Calculated properties

Q: What does DFT (r2SCAN) give for MgCd4S2Te3 (space group R3m)?
A: The a is 4.428 Å, the lattice constant c is 54.22 Å, the ρ is 4.983 g/cc and the average nearest-neighbor distance is 2.636 Å.

Q: What does DFT (r2SCAN) give for MgZnSe2 (space group R3m) (-1.2% biaxial strain in the (0001) plane)?
A: The a is 4.050 Å, the lattice constant c is 20.32 Å, the ρ is 4.274 g/cc, the average nearest-neighbor distance is 2.473 Å, the shortest Mg nearest-neighbour distance is 2.518 Å and the maximum first-shell Mg–neighbour separation r_max is 2.573 Å.

Task: estimate the DFT (r2SCAN) result for Cd5ZnS6 (cadmium zinc sulfide) (space group P3m1).
Answer: a 4.091 Å, lattice constant c 20.19 Å, ρ 4.652 g/cc and average nearest-neighbor distance 2.489 Å

Q: What does DFT (r2SCAN) give for Ba2SrPbTe4 (barium strontium lead telluride) (space group P2/m)?
A: The a is 8.376 Å, the lattice parameter b is 4.841 Å, the lattice constant c is 8.394 Å, the ρ is 5.587 g/cc, the average nearest-neighbor distance is 3.385 Å and the conventional unit-cell parameter β is 109.5 degrees.

Measurements on SnS2 (P63mc) find a = 3.65, c = 11.8 Å (berndtite-4H). Measurements on SnS2 (hexagonal, P-3m1) find a density of 4.51 g/cm³.
Q: What does r2SCAN+D3(BJ) give for 4H-SnS2?
A: The a is 3.658 Å, the lattice constant c is 11.89 Å, the ρ is 4.405 g/cc, the average nearest-neighbor distance is 2.568 Å, the shortest Sn nearest-neighbour distance is 2.568 Å and the maximum first-shell Sn–neighbour separation r_max is 2.569 Å.

As measured, unstrained Gd2BiO2 (I4/mmm) has a = 3.918 Å (powder).
Task: estimate the DFT-PBEsol result for Gd2BiO2 (gadolinium bismuth oxide) (space group I4/mmm) (-1% biaxial strain parallel to (001)).
Answer: a 3.832 Å, lattice constant c 13.58 Å, ρ 9.248 g/cc, average nearest-neighbor distance 2.492 Å, shortest Gd nearest-neighbour distance 2.235 Å and maximum first-shell Gd–neighbour separation r_max 2.235 Å

In experiments on HfGeO4 (I41/a), a = 4.849 Å (scheelite, X-ray diffraction).
Q: What does DFT (r2SCAN) give for scheelite HfGeO4?
A: The a is 4.854 Å, the lattice constant c is 10.52 Å, the ρ is 8.443 g/cc, the average nearest-neighbor distance is 1.831 Å and the average distance between Hf and its 8 nearest neighbours is 2.194 Å.

Task: estimate the DFT (r2SCAN) result for Pd3Cu2 intermetallic (space group R-3m) (at a pressure of 8 GPa).
Answer: a 2.676 Å, lattice constant c 31.78 Å, ρ 11.28 g/cc, average nearest-neighbor distance 2.580 Å and mean Pd-site bond distance (CN = 12) 2.663 Å

Task: estimate the hybrid DFT (HSE06) result for BeHg3S2Se2 (space group Fmm2) (+2% biaxial strain in the (001) plane).
Answer: a 8.306 Å, lattice parameter b 8.402 Å, lattice constant c 11.14 Å, ρ 7.114 g/cc, average nearest-neighbor distance 2.332 Å and shortest Be nearest-neighbour distance 2.108 Å

When NaNO2 (Imm2) is measured, a = 3.665, b = 5.358, c = 5.67 Å (diffraction, on the paper's own axes) and the density is 2.168 g/cm³ (body-centered orthorhombic).
Task: estimate the DFT-PBEsol result for ferroelectric NaNO2.
Answer: a 3.547 Å, lattice parameter b 5.418 Å, lattice constant c 5.522 Å, ρ 2.159 g/cc, average nearest-neighbor distance 1.566 Å and shortest O nearest-neighbour distance 1.267 Å

Task: estimate the DFT (r2SCAN) result for Y6C3Se2S (space group C2/m) (+0.5% biaxial strain parallel to (001)).
Answer: a 6.536 Å, lattice parameter b 11.32 Å, lattice constant c 6.834 Å, ρ 5.263 g/cc, average nearest-neighbor distance 2.626 Å and shortest Se nearest-neighbour distance 2.903 Å

Measurements on Sn2Pt (Fm-3m) find a = 6.425 Å (fluorite type).
Q: What does DFT (r2SCAN) give for fluorite-type Sn2Pt?
A: The a is 6.492 Å, the ρ is 10.50 g/cc, the average nearest-neighbor distance is 2.811 Å and the average distance between Sn and its 4 nearest neighbours is 2.811 Å.